Crystal; Space group; System; Theory; Calculated Eg [eV]; experiment
ScBiSb2Se2Te4; -; free-standing 2D crystal, +3% uniaxial strain along a shortest lattice vector; DFT (PBE); 0.76; -
KNaNiF4; Fmm2; at 2.5 GPa; DFT (PBE); 1.81; -
Al2InGaO6; No. 146; +1.6% uniaxial strain along [11-20], other dimensions held; HSE06@PBE; 4.61; -
delafossite CuAlO2; R-3m; -; GW (G₀W₀@PBE); 3.16; -
ordered Ga0.5Al0.5N; No. 156; +4.5% biaxial strain in the (0001) plane, other dimensions held; HSE06@PBE; 3.36; -
HfSn2SSe5; -; free-standing 2D crystal, -0.5% uniaxial strain along a shortest lattice vector; HSE06@PBE; 0.95; -
Al2TaNbO8; No. 8; -0.75% biaxial strain in the (001) plane; HSE06@PBE; 5.63; -
GeBiTe2; No. 10; P2/m order with 67% unlike pairs; DFT (PBE); 0.00; -
gallium(III) nitride; -; -2% uniaxial strain along [0001]; PBE+D3(BJ)+SOC; 2.11; unstrained GaN (hexagonal, P63mc): band gap 3.44 eV (298 K)
PtNi3Ge2Si2; No. 6; +1.5% biaxial strain in the (001) plane; RPBE; 0.00; -
Pb2Bi2Se5; No. 164; -1% biaxial strain in the (0001) plane; DFT (PBEsol); 0.34; -
ordered Na0.25Rb0.75H; No. 5; -; revPBE+D3; 3.07; -
ordered W0.75Mo0.25C; No. 38; +1.5% uniaxial strain along [100]; LAK; 0.00; -
RuWO5; No. 38; +1.5% biaxial strain in the (100) plane; DFT (r2SCAN); 0.00; -
cubic strontium titanium oxide; -; +1.5% biaxial strain in the (001) plane, other dimensions held; GW (G₀W₀@PBE); 3.06; unstrained SrTiO3 (Pm-3m): band gap 3.2 eV (298 K)
ordered Mg0.25Zn0.75O; No. 38; +2.25% uniaxial strain along [001], other dimensions held; HSE06@PBE; 2.91; Mg0.25Zn0.75O (alloy, wurtzite, P63mc): band gap 3.8 eV (film, 300 K, optical absorption)